Crystal; Space group; Case; Method; Remark; Result; expt.
ScIr2Ga; Fm-3m; (110) biaxial strain, ε = +1%; DFT-PBEsol; -; volume 15.0 Å³/atom; -
Ag2O3; Fdd2; -; PET-OMAD-S (machine-learned potential); -; "shear modulus (Hill average) 35.53 GPa; Young's modulus (Hill average) 93.99 GPa; Poisson's ratio (Hill average) 0.323; longitudinal speed of sound in a polycrystal 4.367 km/s; transverse speed of sound in a polycrystal 2.233 km/s; elastic Debye temperature 322.7 K"; -
Fe3PbSn2; P6/mmm; -; PBEsol+SOC; not the ground state; magnetic moment 0.93 μB/atom; -
ordered Ga0.25Al0.75As0.25Sb0.75; P3m1; +1.2% [0001] uniaxial strain; revM06; -; computed band gap 1.65 eV; -
ordered In0.5Al0.25Ga0.25P0.5Sb0.5; Cm; (010) biaxial strain, ε = -1.6%; TPSSh; -; computed smallest direct gap 1.180 eV; -
Ti2MoCu; P4/mmm; -; EAM (force field); doubtful: it relaxed to a cell whose proportions differ from the given one's by over 8%; volume 15.8 Å³/atom; -
Ag3CoAl4; P4/mmm; -; DFT-HSE06; without LO-TO splitting; highest zone-center phonon 368 cm-1; -
Ti6CoSe2; P-62m; -; MACE-MPA-0 (machine-learned potential); -; lowest optical phonon at the zone centre (negative if imaginary) 91.43 cm⁻¹; -
ordered HgSe0.2Te0.8; I-4; -; DFT-r2SCAN; without LO-TO splitting; highest zone-center phonon 154 cm-1; -
MoNiGe2; P4mm; -; PET-OMat-S (machine-learned potential); -; formation energy 0.09 eV/atom; -
Sc2NiPtSb2; P-4m2; -; r²SCAN50; doubtful: it includes the strain energy of another functional's geometry; energy of mixing from ScPtSb and ScNiSb in the F-43m structure 19.61 meV/atom; -
Sc2S; P4/nmm; (100) biaxial strain, ε = +0.75%; DFT-HSE06; -; lowest optical phonon at the zone centre (negative if imaginary) 117.6 cm⁻¹; -
MgGa4O7; C2/c; at 1.5 gigapascals; DFT-r2SCAN; -; "lowest optical phonon at the zone centre (negative if imaginary) 74.01 cm⁻¹; mean electronic relative permittivity 3.213; long-wavelength refractive index (mean over directions) 1.792"; -
PtAu2Zn; Cmm2; -; BEEF-vdW; -; computed band gap 0.00 eV; -
Rh2CuGe; Fm-3m; -; optB86b-vdW; without LO-TO splitting; highest zone-center phonon 226 cm-1; -
AgGaSe2; R-3m; -; DFT (LDA); -; volume 23.2 Å³/atom; AgGaSe2 (I-42d): volume 24.42 Å³/atom (diffraction)
Mg3Y; Pm-3m; -; DFT-r2SCAN; -; "density of states within about 0.2 eV of the Fermi level 0.807 states/eV per atom; mean Fermi velocity 4.983 10⁵ m/s; Drude plasma energy (mean over directions) 5.013 eV; resistivity times mean free path, ρλ (mean over directions) 11.51 10⁻¹⁶ Ω m²"; -
BSi2As; I-42d; (100) biaxial strain, ε = +1%; DFT-HSE06; -; lowest optical phonon at the zone centre (negative if imaginary) 158.1 cm⁻¹; -
W4Ru3; R3m; -; DFT-r2SCAN; -; density of states within about 0.2 eV of the Fermi level 0.915 states/eV per atom; -
AlB2-type MnB2; P6/mmm; -; rSCAN; doubtful: it includes the strain energy of another functional's geometry; formation energy -0.36 eV/atom; formation enthalpy -94.1 kJ/mol (hexagonal, 298.15 K)
rock-salt AgCl; -; +0.8% [111] uniaxial strain; RS-DDH; -; computed band gap 2.87 eV; unstrained AgCl (Fm-3m): band gap 3.33 eV (approximate)
ZrIn3; I4/mmm; -; DFT-PBEsol; -; volume 21.8 Å³/atom; -
AlB2As3; I-4m2; -; DFT-PBEsol; doubtful: two programs disagree under PBEsol; lattice thermal conductivity along the c axis at 300 K 54.88 W/(m K); -
ordered Sb2Te2Se0.5S0.5; P2/m; -; r²SCAN+D3(BJ); doubtful: the gap is so narrow that the bands may be inverted; hole mass (harmonic mean over directions) 0.097 m_e; -